Simulation summary

| Compound | Space group | System | Functional | Remark | Result | experimental value |
|---|---|---|---|---|---|---|
| hexagonal niobium diboride | - | niobium-site rhodium, 1 out of 8 | r²SCAN+SOC | - | density of states N(E) averaged over approximately E$_{F}$ ± 0.4 eV 0.312 states/eV per atom | - |
| Mg$_{4}$NbRh$_{5}$ | P4/mmm | (101) surface, slab thickness = 12.2 Å | r²SCAN+D3(BJ) | - | work function Φ 3.74 eV | - |
| MgCdSSe | Pmn2$_{1}$ | (100) surface, slab thickness = 8.3 Å | r2SCAN | - | calculated band gap 2.76 eV | - |
| Au5Ag5Sn2 | C2/m | Cd substituting for Au (next to 7 Ag, 3 Au and 2 Sn), 1 in 15 | HSE12s | - | density of states N(E) averaged over approximately E$_{F}$ ± 0.4 eV 0.234 states/eV per atom | - |
| MgPb$_{2}$Sn$_{2}$S$_{5}$ | R3m | - | HSE06 | - | formation energy -0.64 eV/atom | - |
| Ni$_{8}$AgCu$_{4}$Sn$_{3}$ | Pmmm | nickel-site gallium (next to 2 Ag, 4 Cu, 4 Ni and 2 Sn), 1 out of 16 | AM05 | doubtful: it includes the strain energy of another functional's geometry | energy of substitution 0.07 eV | - |
| RuCo$_{2}$Ni$_{3}$Al$_{6}$ | I4mm | neutral cobalt-site vacancy (14-fold site), 24-atom cell, μ$_{i}$ = μ$_{i}$(pure element) | HSE06 | doubtful: it includes the strain energy of another functional's geometry | energy of formation 1.15 eV | - |
| Ta$_{2}$W$_{2}$S$_{7}$Te | P3m1 | tungsten-site niobium (next to 3 S and 3 Te), 1 out of 8 | rVV10 | - | density of states N(E) averaged over approximately E$_{F}$ ± 0.4 eV 0.499 states/eV per atom | - |
| roquesite (copper indium sulfide) | - | indium-site sodium, 1 out of 10 | HSE06 | - | calculated maximum gap around the Fermi energy 1.276 eV; calculated occupied-unoccupied gap 0.000 eV | undoped CuInS2 (I-42d): band gap 1.56 eV (powder, optical transmission) |
| Zr$_{3}$PdZn$_{8}$ | Cm | neutral zirconium-site vacancy (next to 3 Pd, 12 Zn and 1 Zr), 36-atom cell, μ$_{i}$ = μ$_{i}$(pure element) | PBEsol | - | energy of formation 2.56 eV | - |
| La$_{3}$Rh$_{2}$C$_{2}$N$_{3}$ | I4/mmm | neutral lanthanum-site vacancy (13-fold site), calculated in a cell of 50 atoms | HSE06 | - | density of states N(E) averaged over approximately E$_{F}$ ± 0.4 eV 0.198 states/eV per atom | - |
| L12 NbRu$_{3}$ | Pm$\bar{3}$m | ruthenium-site cadmium, 1 out of 24 | HSE06 | doubtful | energy of substitution 0.74 eV | - |